DFT results

orthorhombic Ba$_{2}$CaNb$_{3}$O$_{9}$ (space group Cmmm), -1% [100] uniaxial strain
functional: PBEsol
longest distance from Ba to its first shell of neighbours: 2.940 Å
mean transverse strain: 0.322 %

beta-HGaO2 (space group Pmn21)
functional: PET-OMAD-S (machine-learned potential)
volume: 7.9 Å³/atom
measured: HGaO2 (Pnma): volume = 8.22 Å³/atom (293 K, diffraction)

monoclinic RuPtInSb (space group Cm), (001) in-plane biaxial strain of +2.4%, no out-of-plane cell relaxation
functional: PBE
calculated band gap: 0.00 eV

CuTe, atomically thin sheet, isotropic in-plane strain of +1.5%
functional: PBE+D3
density of states within about 0.2 eV of the Fermi level: 0.343 states/eV per atom

Mg3Zn4S2Se5 (space group R3m), +2.25% shear strain between [1-100] and [0001]
functional: PBE
mean electron effective mass: 0.15 m_e

L12 LaPd$_{3}$ (space group Pm$\bar{3}$m)
functional: PBE
mean Fermi velocity: 7.283 10⁵ m/s

monoclinic BiSbSeTe$_{2}$ (space group Cm)
functional: optB88-vdW
calculated band gap: 0.00 eV

SnGe2SeTe2 (space group P3m1)
functional: PBEsol
hole mass (harmonic mean over directions): 0.101 m_e

cubic Li$_{2}$AgSn (space group F$\bar{4}$3m)
functional: r²SCAN+D3(BJ)
remark: doubtful: it includes the strain energy of another functional's geometry
formation energy: -0.40 eV/atom

WC-type MoP, +1.6% axial strain along [0001] at fixed cross-section
functional: optB88-vdW
density of states within about 0.2 eV of the Fermi level: 0.413 states/eV per atom
mean Fermi velocity: 5.912 10⁵ m/s
energy relative to the unstrained cell: 5.582 meV/atom
uniaxial stress, positive in tension: 7.210 GPa

monoclinic ordered Sn$_{0.25}$Ge$_{0.75}$Se (space group Pm)
functional: rev-vdW-DF2
lattice constant a: 4.442 Å
lattice constant b: 3.953 Å
lattice constant c: 11.12 Å
density: 5.549 g/cm³
mean distance to the nearest neighbour: 2.618 Å

hexagonal ordered Sn$_{0.5}$Si$_{0.5}$C (space group P6$_{3}$mc), [1$\bar{1}$00]–[0001] shear strain: +4.5%
functional: GW (G0W0@PBE)
calculated smallest direct gap: 2.811 eV

monoclinic InGaSeTe (space group Cm)
functional: PBEsol
formation energy: -0.32 eV/atom

B3 AlP
functional: PBE
volume: 20.9 Å³/atom

trigonal ordered In$_{0.5}$Al$_{0.5}$P (space group P3m1), biaxial ε$_{∥}$ = +2%, (11$\bar{2}$0) plane
functional: PBE0@PBE
calculated band gap: 2.59 eV
measured: In0.5Al0.5P (alloy, F-43m): smallest direct gap = 2.61 eV (film, 6e+17 carriers per cm³, p-type cladding layer in laser structure, photoreflectance)

tetragonal Cu$_{4}$CdZnSn$_{2}$S$_{8}$ (space group P$\bar{4}$2m)
functional: PET-OMat-S (machine-learned potential)
volume: 21.0 Å³/atom

BiP (space group P63mc)
functional: r²SCAN
energy relative to the R3m structure: 161.0 meV/atom

La2TiNbO7 (space group Ama2)
functional: LDA
volume: 12.8 Å³/atom

InGa4P5 (space group Imm2)
functional: PBE
calculated smallest direct gap: 1.182 eV

O3-NaCoO2 (space group R-3m)
functional: PET-OMat-S (machine-learned potential)
volume: 9.6 Å³/atom

tetragonal Li$_{3}$Sb (space group P4/mmm)
functional: PBEsol
volume: 17.9 Å³/atom
measured: Li3Sb (Fm-3m): volume = 17.64 Å³/atom (diffraction)

tetragonal HfVO$_{4}$ (space group P4/mmm)
functional: PBEsol
formation energy: -2.82 eV/atom

tetragonal BaMnAsBi (space group I$\bar{4}$m2), using the BaMnSbBi cell parameters
functional: r²SCAN
net magnetic moment: 0.00 μB/atom

orthorhombic Pb$_{3}$SnTi$_{2}$O$_{9}$ (space group Pmm2)
functional: PBEsol
formation energy: -2.08 eV/atom